crystal  symmetry  case  theory  calculated direct gap Eg,dir [eV]  expt.
wurtzite GaP  -  6 GPa  GLLB-SC  2.443  GaP (P63mc): band gap 2.19 eV (nanostructure, film, 10 K, photoluminescence excitation)
rhombohedral MgSnCl6  No. 148  -  DD-PBE0  4.610  -